compound & symmetry & case & theory & remark & result & measured \\
\hline
TaSiTe & No. 129 & two-dimensional crystal, 3 layers thick & r2SCAN+D3(BJ) & - & density of states N(E) averaged over approximately E$_{F}$ ± 0.2 eV 0.395 states/eV per atom & - \\
gold(I) iodide & No. 12 & two-dimensional crystal, 2 layers thick & HSE06+D3(BJ) & - & theoretical direct gap E$_{g}$,dir 2.490 eV; directional harmonic mean hole mass ⟨1/m$_{h}$*⟩⁻¹ 0.282 m₀ & - \\
IrPd$_{3}$ & No. 139 & neutral interstitial O atom (O$_{\mathrm{i}}$), 32 atoms/cell & r2SCAN & - & maximum host-atom displacement 0.313 Å & - \\
Ca5Au2 & C2/c & (001) surface, 7.6 Å film & PBEsol & - & E$_{vac}$ − E$_{F}$ 2.89 eV & - \\
titanium trisulfide & No. 11 & - & r2SCAN+rVV10 & - & theoretical widest DOS gap near the Fermi level E$_{F}$ 0.488 eV; theoretical ε(lowest unoccupied) − ε(highest occupied) 0.488 eV & optical gap = 1.07 eV (at an unstated temperature, from the photocurrent's spectrum, on interconnected ribbons) \\
Rb$_{2}$PdCl$_{3}$I (110) & No. 38 & 4.1 Å thick film & r2SCAN+rVV10 & - & ionisation energy 5.84 eV & - \\
RbMnO$_{6}$I & No. 149 & neutral O vacancy (V$_{\mathrm{O}}$), 27 atoms/cell & PBEsol+U & - & total spin moment m$_{s}$ of the cell 9 μ_B; max. atomic spin moment m$_{s}$ 3.006 μ_B & - \\
Sc$_{4}$AgCu (110) & No. 123 & 4.6 Å thick film & PBEsol & - & magnetic moment per atom 0.00 μ_B/atom & - \\
MnCoPtAl & F-43m & (110) surface, 6.3 Å film & GAM & - & magnetic moment per atom 1.36 μ_B/atom & - \\
Pd3Au4Cu & C2/m & neutral Pd vacancy (next to 8 Au and 4 Pd), 32-atom cell & r2SCAN & - & mean outward relaxation of the nearest neighbours around the defect -0.035 Å; maximum host-atom displacement 0.056 Å & - \\
H$_{2}$MnAsO$_{5}$ & No. 15 & neutral O vacancy (V$_{\mathrm{O}}$) (next to 1 As and 1 Mn), 36 atoms/cell & RS-DDH & not the ground state & theoretical widest DOS gap near the Fermi level E$_{F}$ 2.849 eV; theoretical ε(lowest unoccupied) − ε(highest occupied) 2.849 eV; total spin moment m$_{s}$ of the cell 16 μ_B; max. atomic spin moment m$_{s}$ 3.483 μ_B & - \\
Mo$_{2}$CuAl$_{3}$ & No. 194 & - & PET-OMat-S (machine-learned potential) & - & C44 82.82 GPa; highest zone-center phonon frequency of the computed cell 565.9 cm^-1; Hill-averaged Poisson ratio 0.258; isotropic aggregate V$_{P}$ 6.500 km/s; polycrystalline transverse sound velocity 3.712 km/s; Debye temperature from elastic constants 506.3 K & - \\
Re1 S5 Se1 Ta2 & Cm & - & rVV10 & - & bulk modulus K 54 GPa & - \\
ScCu$_{5}$Ga$_{6}$Si & No. 1 & middle pair & BLYP & - & density of states N(E) averaged over approximately E$_{F}$ ± 0.4 eV 0.275 states/eV per atom & - \\
Sr2Zn2In5Ga & Amm2 & - & r2SCAN & - & mean atomic volume 24.9 Å3/atom & - \\
NiAgZn$_{4}$ (100) & No. 12 & 17.2 Å thick film & r2SCAN & - & surface energy 0.98 J/m² & - \\
Ni$_{2}$GaGeO$_{6}$ & No. 146 & Al dopant on a Ga site (Al$_{\mathrm{Ga}}$), 1/4 substitution & HSE06 & doubtful: the cells may be in different spin or electronic states, so their differences needn't come from the stated change & density of states N(E) averaged over approximately E$_{F}$ ± 0.4 eV 0.083 states/eV per atom; max. atomic spin moment m$_{s}$ 1.616 μ_B & - \\
Zr$_{2}$Zn$_{3}$Ga$_{3}$ & No. 47 & Ge dopant on a Ga site (Ge$_{\mathrm{Ga}}$) (next to 2 Ga, 6 Zn and 4 Zr), 1/12 substitution & r2SCAN & - & cell length a 3.996 Å; b-axis length 4.028 Å; c 8.161 Å; average distance from the dopant site to its 12 nearest neighbors 2.870 Å; relative change in mean atomic volume -0.038 % & - \\
Cs4BeP2 & R-3m & - & r2SCAN & - & directional harmonic mean hole mass ⟨1/m$_{h}$*⟩⁻¹ 1.305 m₀; VRH shear modulus G 6.78 GPa; Hill Young's modulus E$_{H}$ 17.71 GPa; C11 25.81 GPa; C12 12.78 GPa; C13 6.24 GPa & - \\
YNi$_{2}$GeP & No. 107 & neutral Ge vacancy (V$_{\mathrm{Ge}}$), supercell size: 25 atoms, reference: pure elements & r2SCAN & - & defect formation enthalpy ΔH$_{f}$ 2.24 eV & - \\
ordered Ta$_{0.5}$Nb$_{0.5}$W (110) & No. 123 & 6.8 Å thick film & PBEsol & - & surface energy 3.16 J/m² & - \\
In4AlPAs4 & Cm & neutral Ar interstitial, 30-atom cell, from the pure elements & PBEsol & - & defect formation enthalpy ΔH$_{f}$ 3.11 eV & - \\
Mg$_{2}$NiO$_{3}$ (11$\bar{2}$0) & No. 164 & 4.5 Å thick film & HSE06 & doubtful: the run may have ended in a false, metastable or unconverged electronic or spin state & mean nearest-neighbor separation 1.985 Å; shortest interatomic distance d$_{min}$ 1.910 Å & - \\
ZrTiMoPd & F-43m & - & PBEsol & - & density of states N(E) averaged over approximately E$_{F}$ ± 0.4 eV 0.603 states/eV per atom & - \\
Nb$_{2}$Se & No. 129 & two-dimensional crystal, 3 layers thick & rev-vdW-DF2 & - & E$_{vac}$ − E$_{F}$ 4.20 eV & - \\
Zn4In4Ga3Ge & P1 & - & HSE06 & - & density of states N(E) averaged over approximately E$_{F}$ ± 0.4 eV 0.310 states/eV per atom & - \\
Ta$_{2}$S$_{3}$ (110) & No. 11 & 11.4 Å thick film & r2SCAN+SOC & - & ionisation energy 3.45 eV & - \\
Sr$_{5}$CaSSe$_{3}$Te$_{2}$ & No. 8 & - & SG4 & - & Ca$_{6}$SSe$_{3}$Te$_{2}$–Sr$_{6}$SSe$_{3}$Te$_{2}$ mixing energy (C2/m endmembers as reference) 14.55 meV/atom & - \\
ordered Al$_{0.125}$In$_{0.125}$Ga$_{0.75}$Te$_{0.5}$Se$_{0.5}$ & No. 1 & - & TM & - & average electron effective mass 0.15 m₀ & - \\
U$_{2}$PdS$_{4}$ & No. 43 & neutral interstitial H atom (H$_{\mathrm{i}}$), 28 atoms/cell & PBEsol & - & total spin moment m$_{s}$ of the cell 15 μ_B; max. atomic spin moment m$_{s}$ 1.746 μ_B & - \\
calcium molybdate & No. 141 & - & PBEsol & - & theoretical widest DOS gap near the Fermi level E$_{F}$ 3.762 eV; theoretical ε(lowest unoccupied) − ε(highest occupied) 3.762 eV & CaMoO4 (tetragonal scheelite, I41/a): band gap = 4.5 eV (single crystal, optical absorption) \\
La2YSbP & Pmc21 & - & PET-OMAD-S (machine-learned potential) & - & VRH shear modulus G 26.39 GPa; Hill Young's modulus E$_{H}$ 68.99 GPa; highest zone-center phonon frequency of the computed cell 230.0 cm^-1; La$_{2}$YSb$_{2}$–La$_{2}$YP$_{2}$ mixing energy (P4/mbm endmembers as reference) 15.70 meV/atom; Hill-averaged Poisson ratio 0.307; isotropic aggregate V$_{P}$ 3.889 km/s & - \\